Computed values

compound & symmetry & system & functional & result & measured \\
\hline
WReO6 & P4/mmm, No. 123 & Nb atom occupying a W lattice site, 1 out of 4 & DFT-PBEsol & a 5.374 Å; lattice parameter c 3.796 Å; mean dopant–neighbour distance over the 6 closest atoms 1.948 Å; per-atom volume change ΔV/V_0 0.890 % & - \\
In5AsSb4 & I-4m2 & - & DFT-PBE & a 4.650 Å; lattice parameter c 32.48 Å & - \\
ZrV2 & I41/amd & Hf substituting for Zr, under -1.2% of biaxial strain in the (001) plane, 12.5% Hf & DFT-PBEsol & a 5.068 Å; lattice parameter c 7.425 Å; mean dopant–neighbour distance over the 16 closest atoms 3.028 Å; per-atom volume change ΔV/V_0 -0.174 % & - \\
Ge2N2O & Cmc21 & - & DFT-PBEsol & a 9.344 Å; lattice parameter b 5.783 Å; lattice parameter c 5.127 Å; calculated density 4.539 g cm⁻³; ⟨d_NN⟩ 1.790 Å; average distance d_avg from Ge to the 4 nearest atoms 1.816 Å & a = 9.312, b = 5.755, c = 5.105 Å (diffraction, on the paper's own axes) \\
Pt3PdGeSi3 & Pm & under +1.5% of biaxial strain in the (100) plane (on the ordered crystal's own axes) & DFT-PBEsol & a 5.535 Å; lattice parameter b 3.643 Å; lattice parameter c 6.086 Å & - \\
iron monosulfide & P4/nmm, No. 129 & - & PBE+D3(BJ) & a 3.567 Å; lattice parameter c 4.851 Å; calculated density 4.729 g cm⁻³; ⟨d_NN⟩ 2.158 Å; mean layer spacing 4.851 Å & a = 3.675, c = 5.03 Å (mackinawite), density = 4.3 g/cm³ (mackinawite, natural mineral, minor Ni, calculated from X-ray cell) \\
hexagonal zinc metatitanate & - & Sb atom occupying a Ti lattice site, 1 out of 8 & DFT-PBE & a 5.173 Å; lattice parameter c 14.09 Å; mean dopant–neighbour distance over the 6 closest atoms 2.119 Å; per-atom volume change ΔV/V_0 2.177 % & - \\
BeZnO2 & P3m1, No. 156 & Li atom occupying a Be lattice site, 1 out of 9 & DFT-PBE & a 2.997 Å; lattice parameter c 5.011 Å; mean dopant–neighbour distance over the 4 closest atoms 2.004 Å; per-atom volume change ΔV/V_0 1.713 % & - \\
SmY & P-6m2, No. 187 & - & DFT-PBEsol & a 3.579 Å; lattice parameter c 11.59 Å & - \\
NbWTe4 & P-6m2 & P substituting for Te (next to 3 W), 1 in 16 & rev-vdW-DF2 & a 3.587 Å; lattice parameter c 13.77 Å; mean dopant–neighbour distance over the 3 closest atoms 2.423 Å; per-atom volume change ΔV/V_0 -1.616 % & - \\
Hf2CN & P4/mmm, No. 123 & H atom occupying a N lattice site, 1 out of 8 & DFT-PBE & a 3.252 Å; lattice parameter c 4.585 Å; mean dopant–neighbour distance over the 6 closest atoms 2.388 Å; per-atom volume change ΔV/V_0 0.263 % & - \\
GeSi3 & P3m1, No. 156 & -1.5% biaxial strain in the (0001) plane & DFT-PBE & a 3.844 Å; lattice parameter c 6.478 Å & - \\
silicon(IV) selenide & Fdd2, No. 43 & - & DFT-PBE & a 8.465 Å; lattice parameter b 8.466 Å; lattice parameter c 9.209 Å; calculated density 3.744 g cm⁻³; ⟨d_NN⟩ 2.312 Å; average distance d_avg from Si to the 4 nearest atoms 2.312 Å & SiSe2 (phase not stated): density = 3.665 g/cm³ \\
Rb3Cl2Br & P-6m2, No. 187 & S atom occupying a Br lattice site, 1 out of 4 & DFT-PBE & a 4.645 Å; lattice parameter c 12.56 Å; mean dopant–neighbour distance over the 6 closest atoms 3.441 Å; per-atom volume change ΔV/V_0 -0.622 % & - \\
Cd3Ag2Hg10Te15 & C2 & middle pair & DFT-r2SCAN & a 6.563 Å; lattice parameter b 32.89 Å; lattice parameter c 10.16 Å; minimum Ag–Ag separation 6.535 Å & - \\
InGa3O6 & Cm, No. 8 & Pb atom occupying a Ga lattice site (site 2 of 3), Pb doping level: 16.7% & DFT-PBE & a 12.86 Å; lattice parameter b 3.240 Å; lattice parameter c 6.337 Å; mean dopant–neighbour distance over the 4 closest atoms 2.188 Å; per-atom volume change ΔV/V_0 6.999 % & - \\